Simulation summary

r²SCAN run on CaGeTe2 (space group P4/mmm) finished: incompressibility = 45 GPa
PET-OMat-S (machine-learned potential) run on Al2RhNi (space group Fm-3m) finished: incompressibility = 171 GPa
SevenNet-l3i5 (machine-learned potential) run on Ca2Ag2AlSn3 (space group Cm), at 0.5 GPa finished: incompressibility = 53 GPa
LDA run on Fe2PtB2 (space group P4/mbm) finished: incompressibility = 277 GPa
PBEsol run on CuAg7 (space group I4/mmm) finished: incompressibility = 123 GPa
PET-OMat-S (machine-learned potential) run on W5Al (space group C2/m) finished: incompressibility = 251 GPa
MEAM (force field) run on Fe5Cr3 (space group Cmmm) finished: incompressibility = 177 GPa
SevenNet-0 (machine-learned potential) run on Mn4Se3S (space group P-43m), in the unit cell of Mg4Se3S finished: incompressibility = 53 GPa
HSE06 run on Ag2CuRu2 (space group I4/mmm) finished: incompressibility = 125 GPa
MACE-MPA-0+D3(BJ) (machine-learned potential) run on Nb2Mg4S9 (space group P63/m) finished: incompressibility = 71 GPa
PET-OMat-S (machine-learned potential) run on Y4Li2InGa (space group R-3m) finished: incompressibility = 48 GPa
PET-OMat-S (machine-learned potential) run on MnMgSi (space group P4/nmm) finished: incompressibility = 91 GPa
HSE12 run on Ti2Ge (space group I4/mcm) finished: incompressibility = 152 GPa
r²SCAN run on CoSi (space group P213), in the unit cell of VSi finished: incompressibility = 9 GPa; vs measured: unstrained CoSi (P213): bulk modulus 207 GPa
SevenNet-l3i5 (machine-learned potential) run on Ni5Ta (space group P-62m) finished: incompressibility = 198 GPa
MACE-MPA-0 (machine-learned potential) run on PbPt3Sb2 (space group Cmcm) finished: incompressibility = 108 GPa